cubic CaIn3 (#225); PBEsol (remark: without LO-TO splitting); highest optical phonon frequency at Γ 157 cm-1
tetragonal MoPtAl2 (#123), cell parameters taken from MoCuAl2; PBEsol (remark: doubtful: differences from other cells or methods may come from unequal k-meshes, smearings or other settings; without LO-TO splitting); highest optical phonon frequency at Γ 386 cm-1
tetragonal SrAu2Si2 (#139); HSE06 (remark: doubtful; without LO-TO splitting); highest optical phonon frequency at Γ 394 cm-1
cubic MnRuPdAl (#216), cell parameters taken from MnRuNiAl; HSE06 (remark: without LO-TO splitting); highest optical phonon frequency at Γ 326 cm-1
hexagonal NbAu2 (#191), pressurized to 4 GPa; PBEsol (remark: without LO-TO splitting); highest optical phonon frequency at Γ 184 cm-1
orthorhombic TiVTaC3 (#44); PBEsol (remark: without LO-TO splitting); highest optical phonon frequency at Γ 700 cm-1
BaAu2P4 (Fddd), +2% biaxial strain in the (010) plane, other dimensions held; r2SCAN (remark: without LO-TO splitting); highest optical phonon frequency at Γ 450 cm-1
tetragonal LaRh2Si2N (#139), (100) in-plane biaxial strain of +1.5%; PBEsol (remark: without LO-TO splitting); highest optical phonon frequency at Γ 918 cm-1
monoclinic Ga2ZnSnN4 (#6); MACE-MPA-0+D3(BJ) (machine-learned potential) (remark: without LO-TO splitting); highest optical phonon frequency at Γ 671 cm-1
ZrTaNiSi3 (Amm2); r2SCAN (remark: without LO-TO splitting); highest optical phonon frequency at Γ 393 cm-1
trigonal W3MoS2Se6 (#156), (0001) in-plane biaxial strain of -0.75%; r²SCAN+D3(BJ) (remark: without LO-TO splitting); highest optical phonon frequency at Γ 429 cm-1
Sr2PtAl (R3m); r2SCAN (remark: without LO-TO splitting); highest optical phonon frequency at Γ 300 cm-1
MgCd2PbSSe3 (Pm); PBEsol (remark: without LO-TO splitting); highest optical phonon frequency at Γ 354 cm-1
tetragonal LiH4WNS4 (#82); r²SCAN+D3(BJ) (remark: without LO-TO splitting); highest optical phonon frequency at Γ 3380 cm-1
RbBeCl3 (Cmc21); PET-OMat-S (machine-learned potential) (remark: without LO-TO splitting); highest optical phonon frequency at Γ 610 cm-1
orthorhombic LiAlO2 (#33); HSE06 (remark: without LO-TO splitting); highest optical phonon frequency at Γ 829 cm-1
orthorhombic WNi2 (#71), (001) in-plane biaxial strain of +1%; HSE06 (remark: without LO-TO splitting); highest optical phonon frequency at Γ 273 cm-1
tetragonal K2Ca2BiAs (#99), (001) in-plane biaxial strain of +0.75%; r2SCAN (remark: without LO-TO splitting); highest optical phonon frequency at Γ 208 cm-1
scheelite-type BaMoO4, (001) in-plane biaxial strain of -0.75%; PBEsol (remark: without LO-TO splitting); highest optical phonon frequency at Γ 895 cm-1 [observed: unstrained BaMoO4 (I41/a): highest zone-centre phonon 892 cm⁻¹ (spontaneous Raman)]
cubic NaLuRuH6 (#216); r2SCAN (remark: without LO-TO splitting); highest optical phonon frequency at Γ 1919 cm-1
hexagonal ordered Si0.5Ge0.5 (#186), (10-10) in-plane biaxial strain of +0.5%; PET-MAD-S 1.6 (machine-learned potential) (remark: without LO-TO splitting); highest optical phonon frequency at Γ 408 cm-1 [observed: Si0.5Ge0.5 (diamond-type random alloy, Fd-3m): highest zone-centre phonon 490 cm⁻¹ (film, 300 K, Raman scattering)]
tetragonal Pb2MgSnTe4 (#99), cell parameters taken from Pb2CdSnTe4; r2SCAN (remark: without LO-TO splitting); highest optical phonon frequency at Γ 192 cm-1
Ga4Te3Se (Pm), +3% shear strain between [100] and [010]; HSE06+D3(BJ) (remark: without LO-TO splitting); highest optical phonon frequency at Γ 301 cm-1
tetragonal CaIr2SiGe (#107); SevenNet-l3i5 (machine-learned potential) (remark: without LO-TO splitting); highest optical phonon frequency at Γ 364 cm-1
tetragonal CaCuGe (#129); HSE06 (remark: without LO-TO splitting); highest optical phonon frequency at Γ 213 cm-1
trigonal SrCaAu2Ga2 (#164); PBEsol (remark: without LO-TO splitting); highest optical phonon frequency at Γ 207 cm-1
rhombohedral Cs5H4F (#166); PBEsol (remark: without LO-TO splitting); highest optical phonon frequency at Γ 714 cm-1
cubic In4BiSb3 (#215); r2SCAN (remark: without LO-TO splitting); highest optical phonon frequency at Γ 168 cm-1
Cu2CdTiS4 (I-42m), -1.5% uniaxial strain along [100]; r2SCAN (remark: without LO-TO splitting); highest optical phonon frequency at Γ 413 cm-1
orthorhombic SrLaIr4Ge4 (#65); r2SCAN (remark: without LO-TO splitting); highest optical phonon frequency at Γ 253 cm-1
InAl4N2Sb3 (R3m); PBEsol (remark: without LO-TO splitting); highest optical phonon frequency at Γ 672 cm-1
orthorhombic Tl3IBr2 (#71); PBEsol (remark: without LO-TO splitting); highest optical phonon frequency at Γ 85 cm-1